Computed values

Calculations on Hf<sub>2</sub>Ni<sub>3</sub>CuAl<sub>2</sub> intermetallic (No. 156) with PBEsol yield a volume of 14.2 Å^3/atom.
Calculations on cesium tin zinc telluride (Cs<sub>2</sub>SnZn<sub>2</sub>Te<sub>4</sub>) (No. 12) with HSE06 yield a volume of 36.6 Å^3/atom.
With r2SCAN, we obtain for calcium titanium lead oxide (Ca<sub>2</sub>Ti<sub>3</sub>PbO<sub>10</sub>) (No. 2) a volume of 13.2 Å^3/atom.
Calculations on Mg<sub>4</sub>Rh<sub>2</sub>PtAu intermetallic (No. 166) with MACE-MPA-0 (machine-learned potential) yield a volume of 15.8 Å^3/atom.
With SevenNet-0 (machine-learned potential), we obtain for ZrO2 (Pca21) a volume of 11.8 Å^3/atom. Experimentally, it has a volume of 11.28 Å³/atom (diffraction).
Calculations on NbRhAu intermetallic (No. 107) with PBEsol yield a volume of 16.0 Å^3/atom.
Calculations on zirconium tantalum carbide (Zr<sub>5</sub>Ta<sub>3</sub>C<sub>4</sub>) (No. 8) with PBEsol yield a volume of 15.5 Å^3/atom.
With r2SCAN, we obtain for YScZnIn intermetallic (No. 131) a volume of 22.7 Å^3/atom.
Calculations on MgCd<sub>3</sub>Ta<sub>4</sub>Cu<sub>16</sub> intermetallic (No. 215) with PET-OMAD-S (machine-learned potential) yield a volume of 13.4 Å^3/atom.
With PBEsol, we obtain for InBaTeO<sub>6</sub> (No. 149) a volume of 16.1 Å^3/atom.
With r2SCAN, we obtain for celestine (SrSO4) (Pnma) a volume of 12.8 Å^3/atom. In the lab, it shows a volume of 12.83 Å³/atom (diffraction).
With MACE-MPA-0 (machine-learned potential), we obtain for V<sub>4</sub>WRu intermetallic (No. 65) a volume of 14.1 Å^3/atom.
Calculations on iodide of Millon's base (Hg<sub>2</sub>NI) with SOGGA yield a volume of 27.9 Å^3/atom.
Calculations on Ba2IrO3 (Immm) with r²SCAN+D3(BJ) yield a volume of 17.3 Å^3/atom.
With r²SCAN+rVV10, we obtain for NbPd<sub>3</sub>Zn<sub>2</sub> intermetallic (No. 123) a volume of 14.5 Å^3/atom.
Calculations on Mg<sub>4</sub>MnPd<sub>5</sub> intermetallic (No. 123) with r2SCAN (remark: not the ground state) yield a volume of 15.6 Å^3/atom.